Calculated properties

Experimentally, HfO2 (Pbca) has a = 5.06, b = 10.017, c = 5.228 Å (diffraction, on the paper's own axes). Experimentally, HfO2 (phase not stated) has a density of 10.2 g/cm³.
Q: What does DFT (PBE) give for orthorhombic HfO2 (Pbca)?
A: The crystal density is 9.984 g/cm³, the mean NN distance is 2.103 Å, the cell parameter a is 5.173 Å, the unit cell dimension b is 5.317 Å, the cell length c is 10.18 Å and the minimum Hf–neighbor distance d_min is 2.060 Å.